Simulation summary

MEAM (force field) run on Co₄Mn₃Ni (space group Amm2) finished: atomic volume = 11.4 Å³/atom
EAM (force field) run on Mo₅W (space group C2/m), under biaxial strain of +2% in the (100) plane finished: elastic strain energy = 18.08 meV per atom, mean in-plane normal stress in the tension-positive convention = 9.045 GPa
rev-vdW-DF2 run on ClSc (space group R-3m) finished: DOS within ~0.2 eV of E_F = 1.829 states/eV per atom, ⟨v_F⟩ = 0.905 10⁵ m/s
EAM (force field) run on AgCu₂TaTi (space group I4mm) finished: wavenumber of the lowest-lying optical phonon at the Brillouin zone centre (negative if imaginary) = 73.51 cm^-1
PET-OMat-S (machine-learned potential) run on BiBr₅ISb, 2D form, +0.75% equibiaxial in-plane strain finished: elastic strain energy = 0.332 meV per atom, mean in-plane 2D stress (positive = tensile) = 0.119 N/m
rigid-ion Morse (force field) run on MgO₈Zn₇ (space group R3m), under biaxial strain of -1% in the (10-10) plane finished: elastic strain energy = 1.287 meV per atom, mean in-plane normal stress in the tension-positive convention = -1.754 GPa
MACE-MPA-0 (machine-learned potential) run on NiO (space group R-3m) finished: atomic volume = 9.6 Å³/atom [expt.: NiO (Fm-3m): volume = 9.08 Å³/atom (diffraction)]
GGA-PBEsol run on MnRhCd2 (space group Fm-3m), at 6 GPa finished: net magnetization = 0.90 μB per atom